First-principles data

| compound | space group | case | theory | theoretical energy band gap [eV] | measured |
|---|---|---|---|---|---|
| triclinic MgGa₂Se₂Te₂ | #1 | - | DD-RSH-CAM | 2.69 | - |
| MgLu2GeO6 | R3 | +2.4% biaxial strain in the (0001) plane, other dimensions held | revPBE0 | 6.26 | - |
| cubic antiperovskite Ca3GeO | Pm-3m | - | HSE06 hybrid DFT | 0.50 | Ca3GeO (Imma): optical gap 0.8 eV (from a Tauc plot for a direct gap, at room temperature, by diffuse reflectance, on a pressed powder) |
| monoclinic silver metasilicate (Ag₂SiO₃) | #14 | - | HSE06 hybrid DFT | 1.85 | - |